Computed values

compound; symmetry; system; experiment; functional; remark; result
KAlZr2O6; P4/mmm, No. 123; -; -; DFT (PBEsol); -; "crystal density 4.293 g/cm3; average distance from each atom to its closest neighbor 2.164 Å; a 4.056 Å; unit-cell parameter c 8.102 Å; Al-site bond length averaged over the 12 nearest neighbours 2.667 Å"
SrAl2ZrO6; R32, No. 155; -; -; DFT (PBE); -; calculated minimum direct energy gap 3.630 eV
NiCo2B; Pnma, No. 62; +1.5% biaxial strain in the (001) plane; -; optB88-vdW; -; magnetization M 0.58 μB per atom
C40 TaGe2; -; -; -; DFT (PBEsol); -; density of states within about 0.2 eV of the Fermi energy 0.367 states/eV per atom
InAl4GaN6; P3m1, No. 156; +2% biaxial strain in the (10-10) plane; -; PET-OMAD-S (machine-learned potential); -; V/N 11.7 Å³/atom
CuPt-ordered InGaP2; R3m, No. 160; -2% biaxial strain in the (0001) plane; unstrained Ga0.5In0.5P (CuPt-ordered, R3m): band gap = 1.85 eV (298 K, ordered alloy, smallest gap observed); HSE06@PBE; -; calculated minimum direct energy gap 1.372 eV
K2NaGaP2; Ibam, No. 72; -3% uniaxial strain along [010]; -; DFT (PBE); -; calculated Eg 1.37 eV
CsKSn2Cl6; P4/mmm, No. 123; -; -; DFT (PBEsol); -; E_form -1.44 eV atom⁻¹
HfSiC2; R3m, No. 160; -3% biaxial strain in the (0001) plane; -; DFT (PBEsol); -; V/N 12.4 Å³/atom
1T-HfS2; -; -2% uniaxial strain along [1-100]; unstrained HfS2 (P-3m1): highest zone-centre phonon = 336 cm⁻¹ (single crystal, Raman scattering); r2SCAN+D3(BJ)-ATM; without LO-TO splitting; highest-frequency Γ mode without LO–TO splitting 339 cm⁻¹
rhombohedral Al4C3; -; -1.5% biaxial strain in the (0001) plane; -; CHGNet 0.3.0 (machine-learned potential); -; lowest zone-center optical phonon frequency (negative if imaginary) 131.2 cm⁻¹
V2CO; R-3m; -; -; PET-OMat-S (machine-learned potential); -; "elastic constant C44 95.07 GPa; Poisson's ratio (Voigt–Reuss–Hill average) 0.274; polycrystalline longitudinal elastic wave velocity vl 7.712 km s⁻¹; aggregate shear-wave velocity VS 4.305 km s⁻¹; Debye temperature from elastic constants 663.3 K"
AgCuSnBi; P3m1, No. 156; -; -; rSCAN; -; density of states within about 0.2 eV of the Fermi energy 0.362 states/eV per atom
Eu2Cu9Mn3P7; Pm, No. 6; -; -; PBE+U; -; "a 9.573 Å; b 3.849 Å; unit-cell parameter c 9.579 Å; cell angle beta (conventional cell) 120.0 degrees"
In4Ga2P3As3; Cm, No. 8; -; -; PBE+D3(BJ); -; V/N 25.3 Å³/atom
Pb2ScTaS6; C2/m; +0.5% uniaxial strain along [100]; -; PET-OMat-S (machine-learned potential); -; "strain energy Es 0.129 meV/atom; longitudinal stress in uniaxial tension (+) or compression (−) 0.359 GPa"
WTe2; -; isolated sheet, -0.8% uniaxial strain in its plane, at right angles to a shortest lattice vector; -; DFT (PBEsol); -; "strain energy Es 0.805 meV/atom; uniaxial membrane stress (negative in compression) -0.810 N/m"
Si11C; Pm, No. 6; -1% biaxial strain in the (001) plane; -; Tersoff (force field); -; V/N 17.7 Å³/atom
NaNO2; Imm2, No. 44; +0.8% uniaxial strain along [010]; unstrained NaNO2 (Imm2): optical gap = 3.14 eV (293 K); GW (G0W0@PBE); -; calculated minimum direct energy gap 6.793 eV
SnWO5; I4mm; -; -; LDA+U; doubtful; hole eff. mass (directional harmonic avg.) 1.500 mₑ
Sn2SeTe; R-3m, No. 166; -; -; DFT (PBEsol); -; V/N 28.6 Å³/atom
monoclinic HfO2; P21/c; +1.5% uniaxial strain along [100]; unstrained HfO2 (monoclinic, P21/c): band gap = 5.7 eV; HSE06@PBE; -; calculated Eg 5.75 eV
Ir5Sn7; I4mm; -4.5% biaxial strain in the (001) plane; -; PET-OMAD-S (machine-learned potential); -; V/N 18.6 Å³/atom
Bi2FeAlO6; C2/m, No. 12; at 2 GPa; -; DFT (PBEsol); -; "d_max from Al to its first coordination shell 1.897 Å; ΔV/V -1.251 %"